With evGW0, we obtain for hexagonal GST147 a computed band gap of 0.60 eV. In experiments on GeSb4Te7 (amorphous), the optical gap is 0.5 eV (film, optical transmission).

With HSE06, we obtain for Rb2SiS3 in No. 12 a computed band gap of 3.92 eV.

With r²SCAN+rVV10, we obtain for La3SiBr3 in I4132 a computed band gap of 0.00 eV.

With HSE06, we obtain for InAlO3 in No. 194 a computed band gap of 4.11 eV.

Calculations on BaSm2FeTe5 in No. 140 with r2SCAN (remark: 4f levels left out) yield a computed band gap of 0.38 eV.

With HSE06, we obtain for delafossite silver aluminium oxide in No. 166 a computed band gap of 2.84 eV. When it is measured, the band gap is 3.2 eV (3-layer polytype, powder, diffuse reflectance).

With HSE06+D3, we obtain for BiScTe3 in R3m a computed band gap of 0.75 eV.

With HSE06, we obtain for Cs2MgTe2 in Ibam a computed band gap of 3.02 eV.

With HSEsol, we obtain for LaIn3Al8Sb12 in P1 a computed band gap of 0.98 eV.

Calculations on lithium indate in No. 166 with HSE06 yield a computed band gap of 3.98 eV. Experimentally, LiInO2 (tetragonal, I41/amd) has a band gap of 4.0 eV (powder, UV-vis diffuse reflectance).

Calculations on NaCuS2 in No. 58 with DD-r²SCANH with spin-orbit coupling yield a computed band gap of 1.46 eV.

Calculations on KMgSbTe3 in P21/m with DD-r²SCANH with spin-orbit coupling yield a computed band gap of 1.53 eV.

With HSE06, we obtain for ReHg8As7P8 in No. 1 (remark: without spin-orbit coupling) a computed band gap of 0.07 eV.

Calculations on LaPd2Ge2 in No. 139 with r2SCAN yield a computed band gap of 0.00 eV. In experiments on LaPd2Ge2 (I4/mmm), the band gap is 0 eV (a metal, no gap).

Calculations on AgCuHgSnTe4 in No. 82 with HSE06+D3 yield a computed band gap of 0.43 eV.

Calculations on Sc4Ni3Ga in No. 166 with r2SCAN yield a computed band gap of 0.00 eV.

With HSE06, we obtain for ZrPdSn in No. 62 a computed band gap of 0.00 eV.

Calculations on LiAg7(P2O7)4 in No. 5 with HSE06 yield a computed band gap of 0.98 eV.

Calculations on ilmenite-type magnesium metastannate with HSE06 yield a computed band gap of 4.59 eV. In the lab, MgSnO3 (phase not stated) shows an optical gap of 3.38 eV (film, direct allowed, spray-deposited from 1:1 Mg:Sn solution, annealed at 500 C, Tauc plot).

With HSE06, we obtain for ordered inverse spinel magnesium indate in No. 91 a computed band gap of 3.06 eV.

Calculations on Ba2Ge5Si3O18 in P-6 with DD-r²SCANH with spin-orbit coupling yield a computed band gap of 7.32 eV.

Calculations on LiNb36B24 in P4/m (no spin) with r2SCAN yield a computed band gap of 0.00 eV.

Calculations on NaAuTe in No. 194 with HSEsol yield a computed band gap of 0.00 eV.

Calculations on PdF2-type magnesium difluoride with HSE06 yield a computed band gap of 9.47 eV. In the lab, MgF2 (P42/mnm) shows an optical gap of 11.8 eV (single crystal, approximate one-photon absorption edge).